DFT results

Calculations on S [C2] with rev-vdW-DF2 yield an atomic volume of 27.8 A^3/atom. As measured, S (Fddd) has a volume of 26.15 Å³/atom (293 K, diffraction).
With DFT (r2SCAN), we obtain for Fe5MnB3 [Fmmm] a density ρ of 7.29 g/cm^3, a decomposition energy (negative if stable) of 25 meV/atom, a cohesive energy of the solid of 5.25 eV per atom and a DOS at EF of 0.46 per eV per atom.
With r2SCAN+U+rVV10, we obtain for Cr2AuSbO4 [P1] a theoretical direct gap Eg^dir of 0.43 eV.
Calculations on Fe6CdAg4Cs2F26 [R-3m] with DFT (r2SCAN) yield a net magnetization μ₀M with unconstrained spin directions of 0.00 T and a stabilization energy of the lowest collinear or noncollinear state relative to the ferromagnet of 87 meV per magnetic atom.
With r2SCAN+rVV10, we obtain for SnZnSiO5 [Cmme] an E_f of -2.13 eV per atom.
Calculations on OsFeO4 [Pnc2] with r2SCAN+U yield a shear modulus G of 101 GPa and a tensile modulus of 264 GPa.
With DFT (r2SCAN), we obtain for AlTi3N5 [P63/mmc] a density ρ of 4.07 g/cm^3, a decomposition energy (negative if stable) of 185 meV/atom and a cohesive energy of the solid of 6.13 eV per atom.
Calculations on YBiS3 [P21/m] (no spin) with r2SCAN+rVV10 yield a theoretical direct gap Eg^dir of 1.38 eV.